Calculated properties

We ran HSE06 on AlGa3GeAs2Se (Cm) and found that its average volume per atom is 23.5 A^3/atom.
When D022 NbGa3 is calculated with r2SCAN+rVV10, the average volume per atom is 15.6 A^3/atom. Experimentally, it has a volume of 15.69 Å³/atom (diffraction).
When AgAlSiSe4 (I-4) (-2% uniaxial strain along [001]) is calculated with GGA-PBEsol, the average volume per atom is 23.6 A^3/atom.
When Ag2GeTeO6 (R3) is calculated with MACE-MPA-0 (machine-learned potential), the average volume per atom is 13.5 A^3/atom.
We ran MACE-MPA-0 (machine-learned potential) on CdAlInO4 (Imma) and found that its average volume per atom is 12.5 A^3/atom.
When TaP (I41md) (-3.6% uniaxial strain along [001]) is calculated with LDA, the average volume per atom is 14.9 A^3/atom.
When Ni3Al2Bi (P-6m2) is calculated with GGA-PBEsol, the average volume per atom is 15.5 A^3/atom.
We ran HSE12s on 1T-PdSe2 (P-3m1) and found that its average volume per atom is 20.3 A^3/atom. In experiments on PdSe2 (Pbca), the volume is 21.20 Å³/atom (diffraction).